DFT results

rhombohedral NSe3Tl3 [R3m] / DFT-PBE (remark: doubtful: the gap is so narrow that the bands may be crossed or inverted) / calculated electronic band gap: 0.10 eV
ClKO3 phase II [R3m] / r2SCAN+D3(BJ)-ATM / calculated electronic band gap: 5.47 eV; vs experiment: ClKO3 (P21/m): band gap 8.0 eV (reflection and photoemission yield spectra)
WAlN2 [P3m1], (11-20) surface, 5.9 Å film / AM05 / calculated electronic band gap: 0.34 eV
(010)-oriented monoclinic As4Ga3In surface [Cm], slab thickness = 4.1 Å / DFT-PBE / calculated electronic band gap: 1.84 eV; vs experiment: In0.25Ga0.75As (alloy, F-43m): band gap 1.18 eV (film, strained on GaAs, optical measurement)
tiemannite (HgSe), (110) face, slab thickness = 11.1 Å / DFT-PBEsol / calculated electronic band gap: 0.26 eV; vs experiment: bulk HgSe (F-43m): band gap 0.0 eV (zero-gap material)
(010)-oriented monoclinic Al3As2P surface [Cc], slab thickness = 11.9 Å / HSE06@PBE / calculated electronic band gap: 1.68 eV
cubic Cl6Tl2W [Fm-3m] / DFT-PBE / calculated electronic band gap: 0.00 eV
NiAl2 [Immm], (001) surface, 12.0 Å film / PW91 / calculated electronic band gap: 0.00 eV